{"formula": "CdPbS₂", "sg": "P3m1", "case": "external pressure of 4.5 GPa", "xc": "DFT-PBE", "lattice parameter a [Å]": 4.091, "cell length c [Å]": 7.689, "mass density [g/cm3]": 5.717, "average nearest-neighbor distance [Å]": 2.566, "smallest first-neighbour distance of sulfur [Å]": 2.496, "maximum distance from S to its first-shell neighbors [Å]": 2.732}
{"formula": "O₅PbW", "sg": "I4mm", "xc": "DFT-PBEsol", "mass density [g/cm3]": 5.569, "average nearest-neighbor distance [Å]": 1.871, "lattice parameter a [Å]": 5.442, "cell length c [Å]": 9.484, "average Pb-site bond length (5 nearest neighbors) [Å]": 2.086}
{"formula": "Hf2ZrNbS8", "sg": "P-3m1", "case": "-3% biaxial strain in the (0001) plane", "xc": "DFT-PBE", "DOS within ~0.4 eV of EF [states/eV per atom]": 0.197}
{"formula": "Nb₂S₆Ta", "case": "2D form, lattice parameters set to TaNb₂Se₆ values", "xc": "DFT-PBEsol", "calculated Eg [eV]": 0.00}
{"formula": "SnO", "sg": "Pmn21", "xc": "DFT (LDA)", "volume [Å³ per atom]": 17.2, "experiment": "SnO (P4/nmm): volume 17.48 Å³/atom (diffraction)"}
{"formula": "ScN", "sg": "P63/mmc", "case": "+3.38% shear strain between [0001] and [1-100]", "xc": "DFT-PBE", "hole effective mass mh* harmonically averaged over directions [m₀]": 0.341}
{"formula": "GeBiSbTe4", "case": "sheet", "xc": "HSE06@PBE", "calculated Eg [eV]": 0.76}
{"formula": "tetragonal BaO₂", "sg": "I4/mmm", "case": "+1% uniaxial strain parallel to [100]", "xc": "DFT-PBEsol", "electron effective mass m* [m₀]": 0.56}
{"formula": "O₆SnSr₂Ta", "sg": "C2/m", "xc": "DFT-PBE", "mass density [g/cm3]": 6.597, "average nearest-neighbor distance [Å]": 2.134, "lattice parameter a [Å]": 10.10, "lattice constant b [Å]": 5.864, "cell length c [Å]": 5.917, "∠(a, c) of the conventional cell [degrees]": 124.9}
{"formula": "Sn2HfTe4Se2", "case": "sheet, on the lattice of Sn2GeTe4Se2", "xc": "DFT (LDA)", "DOS within ~0.2 eV of EF [states/eV per atom]": 0.280}
{"formula": "D022 Al₃Ta", "case": "+1% uniaxial strain parallel to [001]", "xc": "DFT-PBE", "DOS within ~0.2 eV of EF [states/eV per atom]": 0.169, "mean carrier speed at the Fermi energy [10⁵ m/s]": 3.486, "strain energy per atom [meV/atom]": 1.245, "uniaxial stress (tension positive) [GPa]": 2.544}
{"formula": "LiInOTe", "sg": "Pmm2", "case": "+0.8% biaxial strain in the (001) plane", "xc": "DFT (LDA)", "maximum distance from O to its first-shell neighbors [Å]": 2.114}